omega-phase Ti: calculated and measured properties

Shear modulus. Calculations give 32.28 GPa with EAM (force field), 70.49 GPa with r2SCAN meta-GGA, 62.95 GPa with PET-OMat-S (machine-learned potential), 60.19 GPa with DFT-LDA, 51.66 GPa with PET-OMAD-S (machine-learned potential), 17.92 GPa with SevenNet-l3i5 (machine-learned potential), 65.3 GPa with AM05, 64.06 GPa with DFT (PBE), 55.94 GPa with PET-MAD-S 1.6 (machine-learned potential), 59.36 GPa with rev-vdW-DF2, 3.72 GPa with CHGNet 0.3.0 (machine-learned potential), 62.93 GPa with PW91, 34.86 GPa with MEAM (force field) and 64.24 GPa with DFT (PBEsol). Experiment gives 60 GPa (polycrystal, resonant ultrasound).

C33. Calculations give 261.3 GPa with AM05, 262.9 GPa with DFT-LDA, 214.7 GPa with EAM (force field), 256.9 GPa with PW91, 259.4 GPa with PET-OMat-S (machine-learned potential), 198.7 GPa with MEAM (force field), 197.4 GPa with PET-OMAD-S (machine-learned potential), 244.4 GPa with GFN1-xTB (tight binding), 270.6 GPa with r2SCAN meta-GGA, 259.8 GPa with DFT (PBEsol), 225.7 GPa with PET-MAD-S 1.6 (machine-learned potential) and 248.4 GPa with DFT (PBE). In the lab it is 228.4 GPa (300 K, measured polycrystal stiffness).

Thermal expansion at 300 K. Calculations give 14.02 10⁻⁶/K with PET-OMAD-S (machine-learned potential), 10.1 10⁻⁶/K with r2SCAN meta-GGA and 8.444 10⁻⁶/K with DFT (PBEsol). In the lab it is 8.36 10⁻⁶/K (polycrystal, 300 K, X-ray diffraction).

C12. Calculations give 84.27 GPa with AM05, 91.19 GPa with MEAM (force field), 87.45 GPa with DFT (PBEsol), 100.5 GPa with EAM (force field), 85.95 GPa with PET-OMat-S (machine-learned potential), 78.44 GPa with PET-MAD-S 1.6 (machine-learned potential), 84 GPa with r2SCAN meta-GGA, 132.5 GPa with GFN1-xTB (tight binding), 97.95 GPa with DFT-LDA, 78.25 GPa with PET-OMAD-S (machine-learned potential), 89.5 GPa with PW91 and 81.56 GPa with DFT (PBE). Experiment gives 90.2 GPa (300 K, measured polycrystal stiffness).

Lattice constant c. Calculations give 2.831 Å with DFT (PBE), 2.799 Å with DFT (PBEsol), 2.825 Å with r2SCAN meta-GGA and 2.769 Å with DFT-LDA. Measurements give 2.813 Å (ω, hexagonal, 298 K), 2.81 Å (ω), 2.829 Å (300 K, X-ray diffraction) and 2.825 Å (5.7 K, X-ray diffraction).

C11. Calculations give 172.9 GPa with MEAM (force field), 205.9 GPa with DFT (PBEsol), 210.4 GPa with r2SCAN meta-GGA, 206.8 GPa with PW91, 191.8 GPa with PET-OMAD-S (machine-learned potential), 195.9 GPa with DFT (PBE), 239.3 GPa with GFN1-xTB (tight binding), 178.7 GPa with EAM (force field), 206.8 GPa with DFT-LDA, 203 GPa with PET-OMat-S (machine-learned potential), 178.3 GPa with PET-MAD-S 1.6 (machine-learned potential) and 205.4 GPa with AM05. Experiment gives 178.9 GPa (300 K, measured polycrystal stiffness).